Calculated properties

Compound; Space group; Method; Remark; Formation enthalpy [eV/atom]; observed
D023 hafnium trialuminide; I4/mmm; optB86b-vdW; -; -0.41; formation enthalpy -148 kJ/mol (give or take 0.021, at 300 K, by direct drop calorimetry)
GaZr2; I4/mcm; r2SCAN+rVV10; -; -0.54; formation enthalpy -160 kJ/mol (give or take 0.022, by direct synthesis calorimetry)
3C-carborundum; -; HSE06; -; -0.28; formation enthalpy -73.1 kJ/mol (give or take 0.033, at 298 K)
berthierite (FeSb2S4); Pnma; optB88-vdW; -; -0.31; formation enthalpy -256.2 kJ/mol (298.15 K, critical compilation of equilibrium and calorimetric data)
RbCuZrS3; Cmcm; r²SCAN; -; -1.50; -
neodymium tetraboride; P4/mbm; BLYP; -; -0.52; formation enthalpy -266 kJ/mol (give or take 0.016, at 298 K)
Ba2RbP5O15; Pc; revTPSS; -; -2.48; -
CePO4; P21/c; LDA; -; -3.23; formation enthalpy -1964 kJ/mol (powder, 298 K, oxide melt solution calorimetry)
full-Heusler Ni2HfSn; Fm-3m; PBE+D3; -; -0.53; -
CdIn2S4; Fd-3m; r2SCAN+D3; -; -0.83; -
marcasite-type FeSe2; Pnnm; LDA; -; -0.48; formation enthalpy -108.7 kJ/mol, or -0.3755 eV/atom (powder, 298.15 K, assessed thermochemical data)
vanadyl molybdate; P4/n; PBE0; -; -2.24; -
α-dibismuth tritelluride; -; PBE; -; -0.23; formation enthalpy -77.4 kJ/mol (298 K)
Al2Fe3Si4; Cmcm; optB88-vdW; -; -0.36; -
antifluorite dilithium sulfide; -; LAK; -; -1.51; formation enthalpy -441.4 kJ/mol (298 K)
α-beryllium dibromide; -; r2SCAN+D3; -; -1.12; formation enthalpy -353.5 kJ/mol (298.15 K)
Heusler SnHfRu2; Fm-3m; BEEF-vdW, with its ensemble's spread; -; -0.62; -
HfAg; P4/nmm; PBEsol; -; -0.15; -
C14 Laves phase Fe2Nb; -; rev-vdW-DF2; -; -0.18; formation enthalpy -14.7 kcal/mol, or -0.212 eV/atom (298 K)
hexagonal tungsten monocarbide; -; LAK; -; -0.07; formation enthalpy -8.9 kcal/mol (298 K)
Heusler Pd2LiGe; -; PBE; -; -0.60; -
hercynite (ferrous aluminate); -; vdW-DF3-opt2; -; -2.60; formation enthalpy -470 kcal/mol (298 K)
pentasilver orthoperiodate; R-3c; SCAN; -; -0.27; -
rock-salt BaTe; Fm-3m; vdW-DF3-opt2; -; -1.84; formation enthalpy -64.4 kcal/mol (298 K)
Ag2Y; I4/mmm; BLYP; -; -0.40; formation enthalpy -0.2757 eV/atom (high-temperature direct synthesis calorimetry)
NaCl-type gadolinium(III) nitride; -; HSEsol; -; -1.73; formation enthalpy -331 kJ/mol (rock salt)
thallium tetrathiophosphate; Pnma; BEEF-vdW; -; -0.48; -
ZnErCsTe3; Cmcm; HSE06; -; -1.29; -
Cd6Yb; I23; r2SCAN+D4; -; -0.23; -
iron(III) selenite; P6_3/m; r2SCAN+D3; D3 may have made this false; -1.12; Fe2(SeO3)3 (phase not stated): formation enthalpy -1706.2 kJ/mol (298 K)
LaIr2; Fd-3m; MACE-MPA-0 (a learned potential that was trained on PBE), at its own relaxed structure and not DFT's; -; -0.72; -
Ba3V4O13; C2/c; PBE+U; it relaxed far from the starting structure; -2.85; -